First-principles data

Calculations on Hf2CuNi3Al2 in P-4m2 with HISS+SOC yield a mean atomic volume of 14.0 Å³ per atom.
With sX-LDA, we obtain for ZrTe in I41md a mean atomic volume of 23.2 Å³ per atom. Experimentally, ZrTe (P-6m2) has a volume of 23.68 Å³/atom (diffraction).
Calculations on KRhSe2 in R3m with BLYP yield a mean atomic volume of 25.0 Å³ per atom.
With r²SCAN-L, we obtain for ScIrGa2 in Cmcm a mean atomic volume of 16.8 Å³ per atom.
With r2SCAN, we obtain for In2SnBi2 in C2/m (under biaxial strain of -1% in the (100) plane) a mean atomic volume of 29.4 Å³ per atom.
Calculations on Pt6SnPb5 in R32 with MACE-MPA-0 (machine-learned potential) yield a mean atomic volume of 22.7 Å³ per atom.
Calculations on GeBi4Te7 in P-3m1 with GFN1-xTB (tight binding) yield a mean atomic volume of 28.9 Å³ per atom.
With HSE06, we obtain for Na3Ag3Sb2 in R-3m a mean atomic volume of 26.5 Å³ per atom.